DFT results

Within PBEsol, In3GaS6 (R3) (-3% biaxial strain in the (0001) plane) is found to have an electron effective mass m* of 0.09 m0.
LaCu₃Pt₂ (#191) (-0.8% uniaxial strain along [1-100]) was studied in r2SCAN, where its unit-cell edge length a equals 5.218 Å, its lattice constant c equals 4.250 Å, its ρ equals 11.85 g/cc, its mean nearest-neighbor separation equals 2.672 Å, its minimum distance from Pt to its nearest neighbors equals 2.603 Å and its longest Pt–neighbour distance in the first coordination sphere equals 2.610 Å.
Zn₄SnSiO₈ (#216) was studied in PBE, where its ΔE_f equals -1.63 eV/atom.
Co₂PtNiSi₄ (#6) was studied in r2SCAN, where its ΔE_f equals -0.53 eV/atom.
LiBiV₂O₇ (#5) (+1.6% uniaxial strain along [001]) was studied in PBEsol, where its longest Bi–neighbour distance in the first coordination sphere equals 2.458 Å and its mean lateral strain ε_lat equals -0.559 %.
spinel lithium zinc niobate was studied in PBE0@PBE, where its calculated minimum direct band gap equals 5.789 eV.
Within MACE-MPA-0 (machine-learned potential), Cs₂LiInI₆ (#123) is found to have a lowest optical-branch frequency at the BZ center (negative for an imaginary mode) of -29.71 1/cm.
Within LDA, hafnium monosilicide (#65) is found to have a ρ of 10.31 g/cc, a mean nearest-neighbor separation of 2.697 Å, a unit-cell edge length a of 3.815 Å, a cell parameter along the b axis of 4.573 Å, a lattice constant c of 3.813 Å and a ⟨d_NN⟩ (Hf site, 12-fold coordination) of 2.884 Å. Experimentally, HfSi (FeB type, Pnma) has a density of 10.27 g/cm³.
Within PBE+D3(BJ), TiTaSnS6 (P3m1) (at 4 GPa) is found to have a unit-cell edge length a of 3.408 Å, a lattice constant c of 16.33 Å, a ρ of 5.457 g/cc and a mean nearest-neighbor separation of 2.463 Å.
GeSiO₃ (#38) was studied in PBEsol, where its cell volume per atom equals 11.5 Å³/atom.
ThV₂H₂ (#191) was studied in PET-OMat-S (machine-learned potential), where its C44 equals 77.84 GPa, its VRH Poisson's ratio equals 0.286, its speed of sound (longitudinal, polycrystalline) equals 4.326 km s⁻¹, its aggregate shear-wave velocity V_S equals 2.369 km s⁻¹ and its elastic-constant Debye temperature T_D equals 334.4 K.
hcp elemental ruthenium (#194) (-2.4% biaxial strain in the (10-10) plane, other dimensions held) was studied in PBE (remark: without LO-TO splitting), where its top zone-centre optical mode equals 300 1/cm.
Sn₂CO₂ (#119) (at 3 GPa) was studied in PBEsol, where its unit-cell edge length a equals 3.466 Å, its lattice constant c equals 11.53 Å, its ρ equals 6.749 g/cc, its mean nearest-neighbor separation equals 2.030 Å and its ⟨d_NN⟩ (Sn site, 4-fold coordination) equals 2.070 Å.
Pt₂S₂SeTe (#156) was studied in LDA (remark: doubtful), where its electronic density of states near the Fermi level (within about 0.4 eV) equals 0.621 states/eV per atom.
W₃Mo₂Si₁₀ (#12) (+0.5% uniaxial strain along [001]) was studied in PBEsol, where its cell volume per atom equals 13.4 Å³/atom.
paraelectric lithium metaniobate was studied in PBEsol, where its relative energy E_rel (reference: C2/c structure) equals -15.16 meV per atom.
GaAlAs₂ (#156) was studied in SCAN, where its cell volume per atom equals 22.8 Å³/atom.
Within PBEsol, Ag₃Ga₄ (#38) is found to have a cell volume per atom of 17.2 Å³/atom.
SnO (Pmn21) was studied in rVV10, where its ΔE_f equals -1.37 eV/atom. Experimentally, SnO (P4/nmm) has a formation enthalpy of -68.4 kcal/mol (single crystal, 298 K).
Within EAM (force field), CuZr (Cmcm) (-3% biaxial strain in the (100) plane) (remark: doubtful: it relaxed to a cell whose proportions differ from the given one's by over 8%) is found to have a strain energy of 14.16 meV per atom and an average in-plane stress (tensile positive) of -3.692 GPa.
Co₂Al₅ (#12) (+2.4% biaxial strain in the (100) plane) was studied in PBE, where its calculated bandgap equals 0.00 eV.
Within PBEsol, B4 zinc monoxide (-1.6% biaxial strain in the (0001) plane) is found to have an ε_zz (z normal to the (0001) plane) of 1.592 %.
Within PBE, copper gallium ditelluride (#123) is found to have an electronic density of states near the Fermi level (within about 0.2 eV) of 0.456 states/eV per atom and a Fermi-surface average of v_F of 7.760 10⁵ m/s.
Within SevenNet-0 (machine-learned potential), Ba2RuTaO6 (P4/mmm) (+3.6% biaxial strain in the (001) plane) is found to have a strain energy of 29.53 meV per atom and an average in-plane stress (tensile positive) of 9.163 GPa.
Within MACE-MPA-0 (machine-learned potential), In₂Ga₂NSb₃ (#160) is found to have a cell volume per atom of 27.7 Å³/atom.
gamma-copper monochloride (+1.5% biaxial strain in the (110) plane) was studied in PBEsol, where its calculated bandgap equals 0.93 eV. When unstrained CuCl (F-43m) is measured, the band gap is 3.4 eV (direct).
Within HSE06@PBE, Li₈ZrO₆ (#148) (at 9 GPa) is found to have a calculated bandgap of 7.13 eV.
Within PET-OMAD-S+D3(BJ) (machine-learned potential), SnSiO₄ (#3) (-4.5% uniaxial strain along [010]) is found to have a strain energy of 1.833 meV per atom and a uniaxial tensile stress (negative in compression) of -0.868 GPa.
wurtzite boron nitride (+1.5% uniaxial strain along [11-20]) was studied in non-SCC DFTB (tight binding), where its strain energy equals 2.891 meV per atom and its uniaxial tensile stress (negative in compression) equals 9.461 GPa.
Within MACE-MPA-0 (machine-learned potential), Cd2Mg2S3Te (P3m1) is found to have a C44 of 13.21 GPa, a VRH Poisson's ratio of 0.356, a speed of sound (longitudinal, polycrystalline) of 4.099 km s⁻¹, an aggregate shear-wave velocity V_S of 1.940 km s⁻¹ and an elastic-constant Debye temperature T_D of 216.6 K.
L21 MnCu₂Al was studied in PBEsol, where its cell volume per atom equals 12.5 Å³/atom. In the lab, it shows a volume of 13.17 Å³/atom (diffraction).
Within HSE06@PBE, NaLiTa₂O₆ (#146) is found to have a calculated bandgap of 5.17 eV.